{"formula": "PbSO3", "sg": "No. 62", "xc": "r2SCAN shifted to the HSE06 gap + SOC", "refractive index at 589 nm (along a)": 2.14, "refractive index at 589 nm (along b)": 2.11, "refractive index at 589 nm (along c)": 2.15, "measured": "PbSO3 (P21/m): refractive index = 2.052 (at 589 nm, immersion liquids)"}
{"formula": "FeCuSb", "sg": "C2/m", "xc": "DFT-r2SCAN", "magnetic moment [μB/atom]": 0.0, "measured": "FeCuSb (P4/nmm): saturation moment per atom = 0.5667 μB (polycrystal, 2 K, SQUID magnetometry)"}
{"formula": "Hf2PdZn16", "sg": "No. 160", "xc": "DFT-r2SCAN", "mean Bader charge (Hf) [e]": 1.50, "mean Bader charge (Pd) [e]": -0.78, "mean Bader charge (Zn) [e]": -0.14}
{"formula": "Na6AgF12", "sg": "No. 148", "xc": "DFT-r2SCAN", "mean Bader basin volume (Na) [Å³]": 8.3, "mean Bader basin volume (Ag) [Å³]": 12.9, "mean Bader basin volume (F) [Å³]": 16.2}